Computed values

compound & symmetry & case & theory & remark & result & experiment \\
\hline
alpha-gallium(III) oxide & - & +2% uniaxial strain along [0001] & GLLB-SC & - & effective mass of electrons 0.27 m_0 & Ga2O3 (alpha (corundum, rhombohedral), R-3c): electron mass 0.297 m_e (film, in the basal plane, infrared ellipsometry) \\
tetragonal Al7YN8 & P4/mmm & at 4.5 GPa & PET-OMAD-S (machine-learned potential) & - & V/N 9.1 Å3/atom & - \\
CeAl4 & I4/mmm & - & rev-vdW-DF2+U & - & N(E) within ~0.2 eV of EF 1.571 states/eV per atom; degree of spin polarisation around EF 52.21 %; largest on-site spin moment 0.596 μB & - \\
rhombohedral cadmium (Cd) & R-3m & - & PW91 & - & V/N 22.8 Å3/atom & Cd (P63/mmc): volume 21.59 Å³/atom (diffraction) \\
orthorhombic Mg2H2GeO5 & Imm2 & +4.5% shear strain between [010] and [001] & PBE0@PBE & doubtful: the cell may not be fully relaxed & calculated bandgap energy 6.32 eV & - \\
tetragonal SnTaC2 & P-4m2 & - & MACE-MPA-0 (machine-learned potential) & - & lowest zone-centre optic mode frequency (negative when imaginary) 88.28 cm⁻¹ & - \\
hexagonal MoSnSe2Te2 & P-6m2 & - & PBE+D3(BJ) & - & V/N 23.9 Å3/atom & - \\
monoclinic strontium dialuminate (SrAl4O7) & C2/c & -2.4% uniaxial strain along [100] & rigid-ion Morse (force field) & - & strain energy 2.604 meV/atom; axial stress under uniaxial loading (tensile positive) -2.832 GPa & - \\
orthorhombic ruthenium diphosphide (RuP2) & Pnnm & on the lattice of RuAs2 & DFT-PBE & - & compression modulus 81 GPa & - \\
tetragonal SnZnO2 & P4/nmm & - & SevenNet-l3i5+D3(BJ) (machine-learned potential) & - & lowest zone-centre optic mode frequency (negative when imaginary) 16.42 cm⁻¹ & - \\
Ru & Im-3m & - & DFT-PBE & - & N(E) within ~0.2 eV of EF 2.026 states/eV per atom; average vF 3.597 10⁵ m/s & - \\
cubic Co4NbTi & F-43m & +3.6% biaxial strain in the (111) plane & MACE-MPA-0 (machine-learned potential) & - & V/N 13.1 Å3/atom & - \\